Calculated properties

With PBEsol+D3(BJ), we obtain for InGaPAs (space group P3m1) (-0.8% (101̄0) biaxial strain) (remark: doubtful: the gap is so narrow that the bands may be crossed or inverted) a calculated E_gap of 0.05 eV.
With r2SCAN, we obtain for Y₃TaS₇ (space group Cmcm) a calculated E_gap of 1.09 eV.
With HSE06, we obtain for Cd3SeTe2 (space group P-3m1) a calculated E_gap of 0.00 eV.
Calculations on HfPt₂S₂Se₄ (space group C2/m) with DD-PBE0 yield a calculated E_gap of 1.05 eV.
Calculations on rock salt SrS (space group Fm3̄m) with r2SCAN yield a calculated E_gap of 2.92 eV. Experimentally, SrS (Fm-3m) has a band gap of 4.1 eV.
With TASK, we obtain for In₄GaAl₃As₈ (space group P4̄m2) a calculated E_gap of 1.58 eV.
Calculations on Ta₃ZrN₄ (space group P6̄m2) (fixed Ta₃NbN₄ cell) with SCAN yield a calculated E_gap of 0.00 eV.
Calculations on TaIrGa₅ (space group P4/mmm) (fixed ZrIrGa₅ cell) with BEEF-vdW yield a calculated E_gap of 0.00 eV.
Calculations on Ga5AlP4As2 (space group P3m1) with HSE12+SOC yield a calculated E_gap of 1.24 eV.
With HSE06+D3(BJ), we obtain for VZrPtS₆ (space group P3m1) a calculated E_gap of 0.00 eV.
With HISS, we obtain for TaNb₅AsSb₅ (space group Imm2) a calculated E_gap of 0.00 eV.
With mBJ, we obtain for PbCd₂SeTe₂ (space group Cm) a calculated E_gap of 2.03 eV.
Calculations on MgZn2O3 (space group I4/mmm) (at 4.5 GPa) with DD-RSH-CAM yield a calculated E_gap of 4.95 eV. In the lab, MgZn2O3 (alloy, P63mc) shows a band gap of 3.99 eV (film, optical transmission).
Calculations on InGa₂P₂As (space group I4̄m2) with BEEF-vdW yield a calculated E_gap of 0.48 eV.
With evGW0@r2SCAN, we obtain for Cu₂Ga₂Se₃S (space group C2) (under 2 GPa pressure) a calculated E_gap of 1.26 eV. Measurements on CuGaS0.5Se1.5 (alloy, I-42d) at ambient pressure find a band gap of 1.87 eV (experimental value quoted from Samanta).
With DD-RSH-CAM, we obtain for 2H-WS₂ (space group P6₃/mmc) (shear strain of +1.2% between the [0001] and [112̄0] directions) a calculated E_gap of 1.55 eV. As measured, unstrained WS2 (P63/mmc) has a band gap of 1.35 eV (indirect).
With HSE06, we obtain for Nb₃Se₂ (space group I4/mmm) a calculated E_gap of 0.00 eV.
Calculations on SrSc₂O₄ (space group Cmcm) with r2SCAN yield a calculated E_gap of 3.32 eV.
With HSE12, we obtain for Mn2FeGe (space group F-43m) a calculated E_gap of 0.00 eV.
Calculations on Ti₂Mo₂C₃ (space group I4/mmm) with PBEsol yield a calculated E_gap of 0.00 eV.
With r2SCAN0, we obtain for BaSeI (space group Immm) (fixed BaTeI cell) a calculated E_gap of 3.90 eV.
With optB88-vdW, we obtain for La₃SeS₂ (space group P3̄m1) (fixed Y₃SeS₂ cell) a calculated E_gap of 0.00 eV.
Calculations on BiScSb₂S₆ (space group R3m) with HSE06+D3(BJ) yield a calculated E_gap of 1.12 eV.
Calculations on CdRh₂Al (space group Fm3̄m) with HSE06 yield a calculated E_gap of 0.00 eV.
With GW (G0W0@HSE06), we obtain for In₄AlP₅ (space group I4̄) a calculated E_gap of 2.00 eV. In the lab, Al0.2In0.8P (P63mc) shows a band gap of 1.8 eV (nanostructure, 300 K, broad cathodoluminescence peak assigned to the shell).
Calculations on ZnIn2TiO6 (space group R3) with PBEsol yield a calculated E_gap of 2.26 eV.
Calculations on Pt₃TeS₃Se₂ (space group P3m1) with HSEsol yield a calculated E_gap of 0.00 eV.
Calculations on GeSiN2O (space group Cc) (on the lattice of TiSiN2O) with LDA yield a calculated E_gap of 3.08 eV.
Calculations on Pb₂ZnSnSe₄ (space group P2/m) with optPBE-vdW yield a calculated E_gap of 0.00 eV.
Calculations on InAl₂AsSb₂ (space group Cm) with LAK yield a calculated E_gap of 0.33 eV.
Calculations on Sc₂CF₂ MXene (fixed In₂CF₂ cell) with HISS+SOC yield a calculated E_gap of 2.58 eV.
With HISS, we obtain for YSc3C2S2 (space group P3m1) (remark: doubtful) a calculated E_gap of 0.78 eV.